First-principles data

Crystal  Symmetry  System  experiment  Theory  Energy of formation [eV per atom]
Gd1 K2 O4 Tl1  R-3m, no. 166  -  -  r2SCAN  -2.05
Ir1 Sb1 Te1  P213, no. 198  -  -  r2SCAN  -0.48
Cr1 Np2 O6 V1  P21/c, no. 14  -  -  r2SCAN  -3.08
PtIBr  Pc  -  -  r2SCAN+D4  -0.20
Al1 Mo1 O6 Y1  P21, no. 4  -  -  PBE  -2.70
Ag1 Cs2 F6 Ni1  P4/mmm, no. 123  -  -  r2SCAN+U  -2.33
Ni2 Sc4 Si1 Ti1  Ima2, no. 46  -  -  PBE  -0.46
As2 Cr1 K2  Cmcm, no. 63  -  -  r2SCAN  -0.52
B1 O3 Y1  Cm, no. 8  -  -  r2SCAN  -3.29
B2 Li1 N2  Immm, no. 71  -  -  r2SCAN  -1.06
Bi4 Co1 Ni1 O8  P4/n, no. 85  -  -  r2SCAN  -1.22
SbPO2F4  P21  -  -  r2SCAN+D4  -2.48
rhombohedral LaFeO3  -  -  LaFeO3 (Pnma): formation enthalpy -1374 kJ/mol (298 K)  r2SCAN  -2.78
As1 Cs1 Te2 Zr2  P63/mmc, no. 194  spin-restricted  -  r2SCAN  -1.24
Os2HfSn  Fm-3m  -  -  r2SCAN  -0.32
Au1 Cs1 Sb1  Cmcm, no. 63  -  -  HSEsol  -0.48
Ag3BO3-II  -  -  -  r2SCAN  -0.99
Sb2SeS2  P21  -  -  r2SCAN+rVV10  -0.26
Li4CdSn2S7  Cc  -  -  r2SCAN  -1.03
LiOs2P2  I4/mmm  -  -  r2SCAN  -0.47
Ni2 P2 Tl1  I4/mmm, no. 139  -  -  r2SCAN+rVV10  -0.27
Fe2 Ge1 Hf1  Fm-3m, no. 225  -  -  r2SCAN  -0.14
Os3 Sc1 Y2  P63/mmc, no. 194  spin-restricted  -  r2SCAN  -0.26
MnAlF5  Cmcm  -  -  r2SCAN+U  -3.47
Pb2MgTeO6  R-3  -  -  r2SCANh  -1.60
Na2CaFe2O5  C2  -  -  r2SCAN+U  -2.04
Co1 H1 Mn1 O4  Pm, no. 6  -  -  r2SCAN+U  -1.43
K1 Ta1 Te4 Tl2  I-42m, no. 121  -  -  r2SCAN+rVV10  -0.55
F5 K1 Ti1  Ima2, no. 46  -  -  r2SCAN  -3.59
Au1 In1 Pt1 Sc1  F-43m, no. 216  -  -  PBE  -0.76
Ba1 H3 Na1 Ni1  P63/mmc, no. 194  -  -  r2SCAN  -0.37
Bi1 K1 Mg4 P2  R-3m, no. 166  -  -  r2SCAN+rVV10  -0.63